{"compound": "Cd5Se3Te2", "space_group": "I-4m2", "system": "neutral Cd vacancy (site 1 of 3), 30-atom cell", "method": "GGA-PBEsol", "calculated widest gap in the density of states around E_F [eV]": 0.631, "calculated E_gap (HOMO-LUMO) [eV]": 0.631, "experiment": "CdSe0.6Te0.4 (hexagonal, P63mc): band gap = 1.55 eV (film, optical absorption)"}
{"compound": "L12 PdCu3", "system": "Ag incorporated on the Pd sublattice, 1 of 8 replaced", "method": "SG4", "electronic density of states near the Fermi level (within about 0.4 eV) [states/eV per atom]": 0.338}
{"compound": "Hg2SiS4", "space_group": "I-42m", "system": "(101) surface, 10.1 Å film", "method": "HSE06", "calculated E_g^dir [eV]": 3.110}
{"compound": "W3MoS4Se2Te2", "space_group": "P3m1", "system": "neutral Mo vacancy, 48-atom cell, from the pure elements", "method": "MACE-MPA-0+D3(BJ) (machine-learned potential)", "E_f [eV]": 4.88}
{"compound": "Sc3In2Al2N7", "space_group": "R-3m", "method": "GGA-PBEsol", "remark": "doubtful", "mean high-frequency relative permittivity": 9.330, "direction-averaged n(0)": 3.054}
{"compound": "Th2Ge", "space_group": "I4/mcm", "system": "(101) surface, 11.6 Å film", "method": "GGA-PBEsol", "work function Φ [eV]": 3.09}
{"compound": "HfPt3Pd4", "space_group": "C2/m", "method": "GGA-PBEsol", "remark": "doubtful: it relaxed to a cell whose proportions differ from the given one's by over 8%", "electronic density of states near the Fermi level (within about 0.4 eV) [states/eV per atom]": 0.848}
{"compound": "In3GaAl2Sb6", "space_group": "P2", "system": "neutral In vacancy (site 1 of 2), 24-atom simulation cell, with respect to the elemental phases", "method": "LDA", "remark": "doubtful: it includes the strain energy of another functional's geometry", "E_f [eV]": 2.61}